Calculated properties

scheelite SrWO4 (I41/a) | PBEsol | V/N: 14 A^3/atom
WVCN (R3m), +1% axial strain in the [0001] direction | PBEsol | V/N: 10 A^3/atom
tetragonal PTO (P4mm), -1% equibiaxial strain in (001) | PET-OMat-S (machine-learned potential) (remark: doubtful: it relaxed to a cell whose proportions differ from the given one's by over 8%) | V/N: 14 A^3/atom [experiment: unstrained PbTiO3 (P4mm): volume = 12.67 Å³/atom (158 K, diffraction)]
Ga2InP3 (Cm), +1.5% axial strain in the [100] direction | PBEsol | V/N: 22 A^3/atom
ordered Ge0.7Si0.3 (R3m), under 2 GPa pressure | Tersoff (force field) | V/N: 21 A^3/atom
W3GeSi5 (Imm2), -1.6% equibiaxial strain in (001) | PBE | V/N: 14 A^3/atom
TiZr2HfN4 (Cmme) | PBEsol | V/N: 11 A^3/atom
CuZnO2 (P4/mmm) | MACE-MPA-0 (machine-learned potential) | V/N: 10 A^3/atom
TaFeCa2O6 (P4/mmm) | PBEsol | V/N: 12 A^3/atom
beta-Ga2O3 (C2/m) | PET-OMat-S (machine-learned potential) | V/N: 11 A^3/atom [experiment: volume = 10.44 Å³/atom (273 K, diffraction)]
ordered Sn0.1Si0.4Ge0.5 (I-4m2) | r2SCAN | V/N: 23 A^3/atom
W2MoVS8 (Pmm2) | PBE+D3(BJ) | V/N: 17 A^3/atom